At the DFT (PBE) level, FeZnPBr in Pm (biaxially strained by -0.8% in the (100) plane) shows a lattice constant a of 6.927 Å, a lattice constant b of 3.423 Å, a lattice constant c of 7.076 Å, a density of 5.187 g/cm³, a mean distance to the nearest neighbour of 2.440 Å and a shortest distance from P to its first shell of neighbours of 2.296 Å.
At the vdW-DF-C09 level, 1T-PtS2 (remark: doubtful: it relaxed to a cell whose proportions differ from the given one's by over 8%) shows a bulk modulus of 66 GPa.
According to MACE-MPA-0 (machine-learned potential), HfTi5N6 in P-1 has a formation energy of -1.78 eV/atom.
At the SevenNet-l3i5 (machine-learned potential) level, LiAg2 in P2/m (+1% axial strain in the [010] direction) shows a lowest optical phonon at the zone centre (negative if imaginary) of 50.32 cm⁻¹.
According to DFT (PBEsol), Pb3HfTi2O9 in Cmmm (12 GPa) has a volume of 12.0 Å³/atom.
According to CHGNet 0.3.0 (machine-learned potential), 27R-SiC in R3m (+3.6% axial strain in the [1-100] direction) has an energy relative to the unstrained cell of 7.189 meV/atom and a uniaxial stress, positive in tension of 6.397 GPa.
According to PBE+U, Co2NiZn7O10 in P3m1 has a largest spin moment on one atom of 2.690 μB.
According to DFT (PBEsol), In4LiF5 in R-3m has a calculated band gap of 0.00 eV.
At the DFT (r2SCAN) level, HfSnO4 in P21/c (remark: doubtful: it includes the strain energy of another functional's geometry) shows an energy relative to the P-4m2 structure of -70.70 meV/atom.
According to DFT (r2SCAN), Hf3Si3N8 in C2 has a volume of 11.6 Å³/atom.
At the DFT-LDA level, Cu2ZnGeTe4 in I-42m (+2.4% biaxial strain in the (001) plane) (remark: doubtful) shows a density of states within about 0.2 eV of the Fermi level of 0.093 states/eV per atom.
At the DFT-LDA level, Cd3SSe2 in Immm shows a shear modulus (Hill average) of 36.48 GPa, a Young's modulus (Hill average) of 94.81 GPa, a Poisson's ratio (Hill average) of 0.299, a longitudinal speed of sound in a polycrystal of 4.291 km/s, a transverse speed of sound in a polycrystal of 2.296 km/s and an elastic Debye temperature of 276.4 K.
At the MACE-MPA-0 (machine-learned potential) level, NaLiVO2 in Cm shows a volume of 13.8 Å³/atom.
According to HSE06@PBE, Zn2InGaO5 in P6_3/mmc has a calculated band gap of 2.87 eV. Experiment gives it a band gap of 3.23 eV (powder, optical gap).
At the DFT (PBE) level, a sheet of HfSnSe4 shows a work function of 5.78 eV.
At the DFT (r2SCAN) level, MgCd2CuS4 in P3m1 shows a density of states within about 0.2 eV of the Fermi level of 0.406 states/eV per atom.